Within r2SCAN, Bi_Si in diamond cubic Si (1-in-54 replacement) is found to have a computed largest spacing between adjacent energy levels near the Fermi level of 0.665 eV and a computed gap between the highest occupied and lowest unoccupied levels of 0.000 eV. In experiments on undoped Si (diamond cubic, Fd-3m), the band gap is 1.12 eV (300 K, absorptance spectroscopy with Tauc analysis).
Within LDA, Pb_Al (site 2 of 2) in Al2GaS6Sc in R3, rhombohedral (1-in-6 replacement) is found to have a computed largest spacing between adjacent energy levels near the Fermi level of 0.769 eV and a computed gap between the highest occupied and lowest unoccupied levels of 0.000 eV.
Within rSCAN, AsCdPTi in R3m, rhombohedral is found to have a computed largest spacing between adjacent energy levels near the Fermi level of 0.662 eV and a computed gap between the highest occupied and lowest unoccupied levels of 0.662 eV.
Within LDA, C_N (site 4 of 4) in GeN4Si2 in P21/m, monoclinic (1-in-16 replacement) is found to have a computed largest spacing between adjacent energy levels near the Fermi level of 2.806 eV and a computed gap between the highest occupied and lowest unoccupied levels of 0.000 eV.
Ga substituting for Ti in TiO2 in Fd-3m (1 in 8) was studied in revPBE, where its computed largest spacing between adjacent energy levels near the Fermi level equals 3.472 eV and its computed gap between the highest occupied and lowest unoccupied levels equals 0.000 eV. Measurements on TiO2 (TiO2(B)) find a band gap of 3.0 eV (n-type).
Within HSE06, MgO2Zn in P-4m2, tetragonal is found to have a computed largest spacing between adjacent energy levels near the Fermi level of 3.565 eV and a computed gap between the highest occupied and lowest unoccupied levels of 3.565 eV. As measured, Mg0.5Zn0.5O (alloy) has a band gap of 4.5 eV (film).
Neutral O_i in InN2Sc in P3m1, trigonal (calculated in a cell of 36 atoms) was studied in r2SCAN, where its computed largest spacing between adjacent energy levels near the Fermi level equals 1.811 eV and its computed gap between the highest occupied and lowest unoccupied levels equals 1.811 eV.
A neutral Sb vacancy (site 3 of 3) in BiSb3Te6 in P1 (30-atom cell) was studied in vdW-DF-cx, where its computed largest spacing between adjacent energy levels near the Fermi level equals 0.345 eV and its computed gap between the highest occupied and lowest unoccupied levels equals 0.000 eV. When undoped BiSb3Te6 (alloy, R-3m) is measured, the band gap is 0.17 eV (FTIR absorption edge).
Within HSE06@PBE, InGa3Se3S in P3m1 is found to have a computed largest spacing between adjacent energy levels near the Fermi level of 1.361 eV and a computed gap between the highest occupied and lowest unoccupied levels of 1.361 eV.
Within PBE, Li_Mg in CaMg2O12S3 in P63/m, hexagonal (1-in-4 replacement) is found to have a computed largest spacing between adjacent energy levels near the Fermi level of 5.700 eV and a computed gap between the highest occupied and lowest unoccupied levels of 0.000 eV.
Within PBE, Zr substituting for Ti (site 2 of 2) in Ti2Si3C5 in P3m1 (1 in 6) is found to have a computed largest spacing between adjacent energy levels near the Fermi level of 1.041 eV and a computed gap between the highest occupied and lowest unoccupied levels of 1.041 eV.
Within PBEsol, neutral Ga_i in AlGaN2 in P3m1, trigonal (calculated in a cell of 36 atoms) is found to have a computed largest spacing between adjacent energy levels near the Fermi level of 1.247 eV and a computed gap between the highest occupied and lowest unoccupied levels of 0.195 eV.
Within HSE06@PBE, cristobalite-type BO4P is found to have a computed largest spacing between adjacent energy levels near the Fermi level of 9.416 eV and a computed gap between the highest occupied and lowest unoccupied levels of 9.416 eV.
Within HSE06@PBE, Hg4SnGeSe8 in C2 is found to have a computed largest spacing between adjacent energy levels near the Fermi level of 1.012 eV and a computed gap between the highest occupied and lowest unoccupied levels of 1.012 eV.
Ni substituting for Ti (site 1 of 2) in BaSr2Ti3O9 in P-3m1 (11.1% Ni) was studied in PBE, where its computed largest spacing between adjacent energy levels near the Fermi level equals 0.993 eV and its computed gap between the highest occupied and lowest unoccupied levels equals 0.993 eV.
NaHF2 in I4/mcm was studied in HSE06, where its computed largest spacing between adjacent energy levels near the Fermi level equals 9.560 eV and its computed gap between the highest occupied and lowest unoccupied levels equals 9.560 eV.
Within r2SCANh, Cd_Ga in Ga2InO6Sc in P-3m1, trigonal (1-in-6 replacement) is found to have a computed largest spacing between adjacent energy levels near the Fermi level of 2.520 eV, a computed gap between the highest occupied and lowest unoccupied levels of 0.818 eV, a M_tot per cell of 1 μB and a largest on-site spin moment of 0.314 μB.
Within HSE06, neutral V_S in 2H-SZn (calculated in a cell of 36 atoms) is found to have a computed largest spacing between adjacent energy levels near the Fermi level of 3.414 eV and a computed gap between the highest occupied and lowest unoccupied levels of 3.414 eV. When undoped SZn (2H, P63mc) is measured, the band gap is 3.91 eV (2 K, gap at Gamma).
GeN8Sn5 in F-43m, cubic was studied in PBE, where its computed largest spacing between adjacent energy levels near the Fermi level equals 0.437 eV and its computed gap between the highest occupied and lowest unoccupied levels equals 0.437 eV.
Within HSE03, Si5Sn in P3m1, trigonal is found to have a computed largest spacing between adjacent energy levels near the Fermi level of 0.562 eV and a computed gap between the highest occupied and lowest unoccupied levels of 0.562 eV.
Within rVV10, neutral O_i in MgO4SiZn in Imma, orthorhombic (calculated in a cell of 28 atoms) is found to have a computed largest spacing between adjacent energy levels near the Fermi level of 3.025 eV and a computed gap between the highest occupied and lowest unoccupied levels of 3.025 eV.
Cd3S2Se in P3m1 was studied in optB88-vdW, where its computed largest spacing between adjacent energy levels near the Fermi level equals 0.755 eV and its computed gap between the highest occupied and lowest unoccupied levels equals 0.755 eV.
Within optB86b-vdW, a neutral N vacancy (next to 1 Al) in Y2Sc2AlN5 in Cm (30-atom cell) is found to have a computed largest spacing between adjacent energy levels near the Fermi level of 0.308 eV and a computed gap between the highest occupied and lowest unoccupied levels of 0.000 eV.
Neutral V_O (3-fold site) in MgO3Ti in C2/m, monoclinic (calculated in a cell of 30 atoms) was studied in BLYP, where its computed largest spacing between adjacent energy levels near the Fermi level equals 2.199 eV and its computed gap between the highest occupied and lowest unoccupied levels equals 0.063 eV. When undoped MgO3Ti (geikielite, R-3) is measured, the band gap is 3.7 eV.
A 2D form of PtSSe was studied in PBE, where its computed largest spacing between adjacent energy levels near the Fermi level equals 1.564 eV and its computed gap between the highest occupied and lowest unoccupied levels equals 1.564 eV.
Neutral V_O (site 3 of 6) in Ba3HfO9Ti2 in Pmm2, orthorhombic (calculated in a cell of 30 atoms) was studied in HSE06 (remark: doubtful: the moment doesn't fit the electron count, so bands are partly filled on this k-mesh), where its computed largest spacing between adjacent energy levels near the Fermi level equals 2.075 eV, its computed gap between the highest occupied and lowest unoccupied levels equals 0.000 eV, its M_tot per cell equals 1.5 μB and its largest on-site spin moment equals 0.141 μB.
Neutral V_K in AgF6GeK in F-43m, cubic (calculated in a cell of 36 atoms) was studied in PBEsol+D3(BJ), where its computed largest spacing between adjacent energy levels near the Fermi level equals 2.789 eV and its computed gap between the highest occupied and lowest unoccupied levels equals 0.000 eV.
Within HSE03, O2Si in Ima2, orthorhombic is found to have a computed largest spacing between adjacent energy levels near the Fermi level of 7.144 eV and a computed gap between the highest occupied and lowest unoccupied levels of 7.144 eV. In the lab, O2Si (phase not stated) shows a band gap of 9.0 eV (indirect).
Within WC, neutral V_O (4-fold site) in Bi2FeLaO6 in R3, rhombohedral (calculated in a cell of 30 atoms) is found to have a computed largest spacing between adjacent energy levels near the Fermi level of 0.531 eV and a computed gap between the highest occupied and lowest unoccupied levels of 0.000 eV.
N_O (site 8 of 8) in Hf3O8Zr in P1, triclinic (1-in-16 replacement) was studied in PBE, where its computed largest spacing between adjacent energy levels near the Fermi level equals 2.599 eV and its computed gap between the highest occupied and lowest unoccupied levels equals 0.958 eV.
Neutral V_O in GaO6Sc3 in R-3, rhombohedral (calculated in a cell of 40 atoms) was studied in PBE, where its computed largest spacing between adjacent energy levels near the Fermi level equals 2.718 eV and its computed gap between the highest occupied and lowest unoccupied levels equals 2.718 eV.
La3O6Y in P3m1, trigonal was studied in HSEsol, where its computed largest spacing between adjacent energy levels near the Fermi level equals 5.338 eV and its computed gap between the highest occupied and lowest unoccupied levels equals 5.338 eV.